Calculated properties

crystal & symmetry & method & result & measured \\
\hline
PdWF$_{8}$ & Cmcm, No. 63 & r2SCAN+U+rVV10 & max. atomic moment 1.35 Bohr magnetons; saturation magnetisation μ_0M_s 0.00 T; energy advantage of parallel spin alignment over the best alternative arrangement -17.8 meV per magnetic atom & - \\
HgCr$_{2}$O$_{4}$ & Fd$\bar{3}$m, No. 227 & r2SCAN & max. atomic moment 2.47 Bohr magnetons; saturation magnetisation μ_0M_s 0.85 T; energy advantage of parallel spin alignment over the best alternative arrangement 1 meV per magnetic atom & ordered moment 1.74 μB (for Cr, assuming a single magnetic phase, at a low temperature, by neutron diffraction, on a polycrystal) \\
Rb$_{2}$MnI$_{6}$ & P$\bar{3}$m1, No. 164 & PBE & max. atomic moment 3.23 Bohr magnetons; saturation magnetisation μ_0M_s 0.00 T; energy advantage of parallel spin alignment over the best alternative arrangement -9 meV per magnetic atom & - \\
Fe2P-type MnFeP & - & r2SCAN & max. atomic moment 3.14 Bohr magnetons; saturation magnetisation μ_0M_s 1.53 T; magnitude of the spin polarisation P at the Fermi energy 18 %; energy advantage of parallel spin alignment over the best alternative arrangement 157 meV per magnetic atom & MnFeP (Pnma): ordered moment 2.6 μB (for Mn) \\
HfMoI$_{7}$ & C2/m, No. 12 & r2SCAN+rVV10 & max. atomic moment 2.28 Bohr magnetons; saturation magnetisation μ_0M_s 0.00 T; energy advantage of parallel spin alignment over the best alternative arrangement -9 meV per magnetic atom & - \\
NaCa$_{2}$GdTe$_{4}$ & I4/mmm, No. 139 & r2SCAN+rVV10 & max. atomic moment 7.03 Bohr magnetons; saturation magnetisation μ_0M_s 0.00 T; energy advantage of parallel spin alignment over the best alternative arrangement -5 meV per magnetic atom & - \\
Li2MnO2 & P-3m1 & r2SCAN+rVV10 & max. atomic moment 4.21 Bohr magnetons; saturation magnetisation μ_0M_s 0.00 T; energy advantage of parallel spin alignment over the best alternative arrangement -34.7 meV per magnetic atom & - \\
Li$_{4}$CoO$_{3}$(O$_{2}$) & C2/m, No. 12 & r2SCAN+U & max. atomic moment 1.08 Bohr magnetons; energy advantage of parallel spin alignment over the best alternative arrangement -5 meV per magnetic atom & - \\
NaCuFe$_{2}$S$_{4}$ & I$\bar{4}$2m, No. 121 & r2SCAN & max. atomic moment 3.41 Bohr magnetons; saturation magnetisation μ_0M_s 0.00 T; energy advantage of parallel spin alignment over the best alternative arrangement -448 meV per magnetic atom & - \\
CuMnFeO$_{4}$ & Imma, No. 74 & r2SCAN+U & max. atomic moment 3.95 Bohr magnetons; saturation magnetisation μ_0M_s 0.32 T; magnitude of the spin polarisation P at the Fermi energy 100 %; energy advantage of parallel spin alignment over the best alternative arrangement -40 meV per magnetic atom & - \\
Li2MnIn & F-43m & r2SCAN & max. atomic moment 4.21 Bohr magnetons; saturation magnetisation μ_0M_s 0.67 T; magnitude of the spin polarisation P at the Fermi energy 77 %; energy advantage of parallel spin alignment over the best alternative arrangement 38.6 meV per magnetic atom & - \\
HgNiO$_{2}$ & R$\bar{3}$m, No. 166 & r2SCAN+U & max. atomic moment 1.69 Bohr magnetons; saturation magnetisation μ_0M_s 0.00 T; energy advantage of parallel spin alignment over the best alternative arrangement -14 meV per magnetic atom & - \\